Compound, Symmetry, System, Functional, Remark, Result, measured
F₆InSbV, P3, -, PBEsol, doubtful: two programs disagree under PBEsol, calculated band gap 0.60 eV, -
AsCdInS, R3m, uniaxial strain ∥ [0001]: -1.5%, HSE06, -, lattice parameter a 4.269 Å; lattice constant c 20.44 Å; density ρ 5.161 g/cm3; average nearest-neighbor distance 2.563 Å; min. As–1NN distance 2.600 Å; maximum distance from As to its first-shell neighbors 2.616 Å, -
Hf₂S₆Zr, Cm, -, AM05, doubtful: it includes the strain energy of another functional's geometry, "energy of mixing ΔE_mix (reference states: ZrS₂ and HfS₂, both in space group C2/m) 0.134 meV per atom", -
skippenite (Bi2Se2Te), R-3m, +0.75% biaxial strain in the (0001) plane, GFN1-xTB (tight binding), -, volume 27.5 Å³/atom, unstrained Bi2Se2Te (R-3m): volume 29.43 Å³/atom (diffraction)
MnFe3, Pm-3m, -, MEAM (force field), -, bulk modulus B_0 164 GPa, -
AgPdRhZn, F4̄3m, -, LDA, -, volume 14.1 Å³/atom, -
monoclinic Ba₂BiO₆Ta, -, uniaxial strain ∥ [001]: -1%, HSE06, -, calculated band gap 3.56 eV, "Ba2BiO6Ta (R-3): band gap 3.2 eV (film, 40 nm, optical absorption)"
AsB₄P₂Sb, R3m, -, r2SCAN, -, orientationally averaged effective hole mass (harmonic average) 0.288 m_e, -
Ga₃Ge₂NiSc₃, P6̄2m, -, HSE12s+SOC, -, volume 16.8 Å³/atom, -
AlCd₂, Cmmm, using the Zn₂Al cell parameters, PET-OMAD-S (machine-learned potential), without LO-TO splitting, highest-frequency Γ mode without LO–TO splitting 333 cm^-1, -
AlO₃Y, Imma, -, r²SCAN+D3(BJ)-ATM, -, average electronic part of the relative permittivity 3.936; direction-averaged n(0) 1.984, "AlO3Y (Pnma): refractive index 1.938 (at 589 nm); AlO3Y (orthorhombic distorted perovskite (Pbnm), Pnma): electronic permittivity 3.7 (single crystal, along c, 300 K, spectroscopic ellipsometry)"
AsIrTe, Pmn2₁, -, r2SCAN, without LO-TO splitting, highest-frequency Γ mode without LO–TO splitting 268 cm^-1, -
Ga₂KRbTe₄, I422, -, PBEsol, -, calculated band gap 0.65 eV, -
cristobalite-type AlO₄P, I4̄, uniaxial strain ∥ [100]: +2.25%, PBEsol, -, lowest optical-branch frequency at the BZ center (negative for an imaginary mode) 99.75 cm^-1, -
Be₄CdS₂Se₃, Imm2, uniaxial strain ∥ [010]: +1.5%, LDA, -, "strain energy per atom 1.361 meV per atom; σ (uniaxial, tension positive) 1.749 GPa", -
AlBr₆GeRb, P312, -, LAK, -, volume 34.8 Å³/atom, -
BiGaO₂S, P4mm, -, SevenNet-l3i5+D3(BJ) (machine-learned potential), -, bulk modulus B_0 92 GPa, -
InO₂PS₂, P1, -, EV93, doubtful, electron effective mass 0.65 m_e, -
NPdZr₂, R3m, using the Ti₂PdN cell parameters, PBEsol, -, phonon-limited in-plane resistivity ρ_ab at room temperature 10.67 μΩ·cm; phonon contribution to the c-axis resistivity at room temperature 42.41 μΩ·cm; λ 0.233; electron mean free path (EMFP) at room temperature 10.45 nm, -
AlBGa₂N₄, P3m1, -, HSE06, -, formation enthalpy -0.69 eV atom⁻¹, -
Ir₂MgTa, I4/mmm, -, PET-OMat-S (machine-learned potential), -, formation enthalpy -0.60 eV atom⁻¹, -
Cu₃HgPd₂, P3̄m1, -, PBEsol, -, volume 13.7 Å³/atom, -
Ge₂Sn₂Sr, P3̄m1, -, WC, -, volume 27.6 Å³/atom, -
Ba₂Cd₃Ge₄Mg, C222, +1% equibiaxial strain in (001), PBEsol, doubtful, DOS within ~0.2 eV of E_F 0.408 states/eV per atom, -
AsBr₂Cl₄NaRb₂, I4/mmm, -, r²SCAN+rVV10, -, calculated smallest direct gap 3.312 eV, -
CoPdPt2N, P4/mmm, on the lattice of CoPdNi2N, HSE06, -, magnetic moment 0.55 μB/atom, -
O₆PbRuTe, P312, under an applied pressure of 10 GPa, LDA, -, maximum atom-resolved spin moment 0.991 μB, -
Al₆AsN₅, P31m, -, r²SCAN+rVV10, -, "energy of mixing ΔE_mix (reference states: AlN and AlAs, both in space group P63mc) 175.4 meV per atom", -
CuPdRhZr, Pmmm, -, LDA, -, DOS within ~0.2 eV of E_F 0.208 states/eV per atom; ⟨v_F⟩ 3.984 10⁵ m/s, -
AgCr₄NiS₈, F4̄3m, -, r2SCAN, doubtful, second-order elastic constant C44 41.60 GPa; maximum atom-resolved spin moment 2.809 μB; Poisson's ratio (Voigt–Reuss–Hill average) 0.330; polycrystalline longitudinal sound velocity 5.697 km s⁻¹; polycrystalline transverse sound velocity 2.869 km s⁻¹; Θ_D (elastic) 366.9 K, -
RuSiTi, P6̄2m, -, r2SCAN, -, "density ρ 6.914 g/cm3; average nearest-neighbor distance 2.487 Å; lattice parameter a 6.455 Å; lattice constant c 3.535 Å; ⟨d_NN⟩ (Ru site, 12-fold coordination) 2.719 Å", -
Sn3TeSe8, R-3m, +2.25% shear strain between [11-20] and [0001], r²SCAN+D3(BJ), -, lowest optical-branch frequency at the BZ center (negative for an imaginary mode) 55.70 cm^-1, -